Simulation summary

At the DFT (r2SCAN) level, ErSi (#63) shows a volume per atom of 20.8 Å³/atom. When ErSi (Cmcm) is measured, the volume is 20.49 Å³/atom (diffraction). According to r2SCANh, 1T-CrTe<sub>2</sub> (#164) has a m<sub>spin</sub>(Cr) of 3.22 μB. According to revPBE, fluorite ZrO<sub>2</sub> has a computed E<sub>g</sub> of 3.31 eV. When it is measured, the band gap is 5.8 eV (cubic fluorite, indirect). According to HSE06+D3, AlB2-type TbB<sub>2</sub> has a volume per atom of 11.8 Å³/atom. Experiment gives it a volume of 12.20 Å³/atom (diffraction). At the BLYP level, CaZn<sub>2</sub> (#74) shows an elastic tensor component C<sub>33</sub> of 37.1 GPa, an elastic tensor component C<sub>44</sub> of 18.9 GPa and an elastic tensor component C<sub>66</sub> of 14.9 GPa. At the r2SCAN+D3 level, gaspéite (NiCO<sub>3</sub>) (remark: D3 may have made this false) shows a m<sub>spin</sub>(Ni) of 1.67 μB. Experimentally, it has an ordered moment of 1.9 μB (for Ni, at 4.5 K, by neutron diffraction, on a powder). According to DFT-PBE, corundum-type Ti<sub>2</sub>O<sub>3</sub> (#167) has a heat of formation of -2.89 eV atom⁻¹. Measurements on Ti2O3 (R-3c) find a formation enthalpy of -367 kcal/mol, or -3.18 eV/atom (298 K). At the PBE+D3 level, Nd<sub>2</sub>Zr<sub>2</sub>O<sub>7</sub> (#227) (remark: without LO-TO splitting) shows a highest phonon wavenumber at q = 0 (without LO–TO splitting) of 738 1/cm. At the revPBE+D3 level, CsTi<sub>3</sub>Bi<sub>5</sub> (#191) shows a bulk modulus of 36 GPa. At the AM05 level, rock-salt AgBr (Fm-3m) shows a volume per atom of 23.2 Å³/atom. When AgBr (Fm-3m) is measured, the volume is 24.07 Å³/atom (diffraction). According to r2SCANh, KTaO<sub>3</sub> (#221) has a bulk modulus of 216 GPa. In experiments on it, the bulk modulus is 235 GPa (cubic perovskite, adiabatic). At the DFT-PBE level, orthorhombic TbMnO<sub>3</sub> shows a lattice parameter along the a axis of 5.944 Å, a b of 7.369 Å and a lattice parameter c of 5.297 Å. In experiments on TbMnO3 (Pnma), a = 5.838 Å (295 K, neutron diffraction, on the paper's own axes). According to r2SCAN+D4, DyCuGe (P63mc) has a longitudinal velocity of sound of 4.45 km/s, a transverse speed of sound of 2.59 km/s and a Debye temperature T<sub>D</sub> of 319 K. According to r2SCAN, Reuss's bound at 300 K, buetschliite (K<sub>2</sub>Ca(CO<sub>3</sub>)<sub>2</sub>) has a bulk modulus of 42 GPa. Experimentally, K2Ca(CO3)2 (R-3m) has a bulk modulus of 48.8 GPa (single crystal, 298 K, single-crystal synchrotron XRD in helium to 6 GPa). At the hybrid DFT (HSE06) level, InSb2S4Cl (C2/m) shows a volume per atom of 25.6 Å³/atom. In the lab, it shows a volume of 24.32 Å³/atom (293 K, diffraction). According to DFT (r2SCAN), antifluorite Na<sub>2</sub>Te has a volume per atom of 32.1 Å³/atom. When Na2Te (Fm-3m) is measured, the volume is 32.42 Å³/atom (diffraction). At the HSE06 with spin-orbit coupling level, Bi2WO6 (Pca21) (on the r2SCAN structure) shows a computed E<sub>g</sub> of 3.31 eV. At the hybrid DFT (HSE06) level, alpha-Al<sub>2</sub>O<sub>3</sub> (structure relaxed at the r²SCAN level) (remark: on the structure from r²SCAN) shows an optical dielectric constant of 3.05. As measured, it has an electronic permittivity of 3.1 (single crystal, 300 K). At the DFT (LDA) level, matlockite-type SrClF (#129) shows a modulus of elasticity in shear (isotropic) of 30.8 GPa, a polycrystalline elastic modulus E of 79.5 GPa, an isotropic transverse contraction ratio of 0.293, an elastic tensor component C<sub>11</sub> of 106 GPa, an elastic tensor component C<sub>12</sub> of 35.8 GPa and an elastic tensor component C<sub>13</sub> of 50.0 GPa. As measured, it has a C11 of 93.8 GPa (ultrasonic and Brillouin scattering) and a C12 of 29.6 GPa (ultrasonic and Brillouin scattering). According to DFT (r2SCAN), delta-TiH<sub>2</sub> (#225) has a lattice parameter along the a axis of 4.413 Å. Experimentally, TiH2 (Fm-3m) has a = 4.448 Å (CaF2 type). At the B3LYP level, ZrSiS (#129) (remark: the same as without the splitting, since it is a metal in B3LYP) shows a highest phonon frequency as q → 0 including the nonanalytic term of 336 1/cm. According to HSEsol, beryl (Be<sub>3</sub>Al<sub>2</sub>Si<sub>6</sub>O<sub>18</sub>) has an optical dielectric constant of 2.40. At the revPBE level, diaspore (AlO(OH)) shows a modulus of elasticity in shear (isotropic) of 103 GPa, a polycrystalline elastic modulus E of 243 GPa, an isotropic transverse contraction ratio of 0.183, an elastic tensor component C<sub>11</sub> of 273 GPa, an elastic tensor component C<sub>12</sub> of 85.5 GPa and an elastic tensor component C<sub>13</sub> of 51.9 GPa. In the lab, AlO(OH) (Pnma) shows a shear modulus of 117.2 GPa (by Brillouin spectroscopy, on a single crystal). At the vdW-DF3-opt2 level, InSb shows a Γ-point TO mode frequency of 169 1/cm. Experimentally, it has a zone-centre TO phonon of 180 cm⁻¹ (single crystal, 298 K, p-type, Raman backscattering). At the optB86b-vdW level, Fe<sub>7</sub>C<sub>3</sub> (#62) shows a m<sub>spin</sub>(Fe) of 1.82 μB. At the SCAN level, CaV2O6 (C2/m) shows a volume per atom of 13.9 Å³/atom. According to DFT-PBEsol, sulvanite Cu<sub>3</sub>VS<sub>4</sub> has a heat of formation of -0.63 eV atom⁻¹. According to LAK, zircon GdVO<sub>4</sub> (remark: in its own antiferromagnetic order) has a magnetic moment per atom of 0.00 μB per atom. At the r2SCAN with spin-orbit coupling level, MgIn2S4 (Imma) (on the r2SCAN structure) shows a computed smallest direct band-gap energy E<sub>g</sub>,dir of 1.52 eV. At the DFT-PBEsol level, Ti<sub>2</sub>GaN (#194) shows a heat of formation of -1.34 eV atom⁻¹. According to HISS, bismuthinite (Bi<sub>2</sub>S<sub>3</sub>) (#62) (using the r2SCAN-rVV10 relaxed structure) has a computed E<sub>g</sub> of 2.23 eV. Experimentally, it has a band gap of 1.3 eV (298 K). At the DFT (r2SCAN) level, tetragonal Na<sub>3</sub>SbS<sub>4</sub> (remark: the highest of several in any direction) shows a zone-centre longitudinal optic mode frequency of 402 1/cm.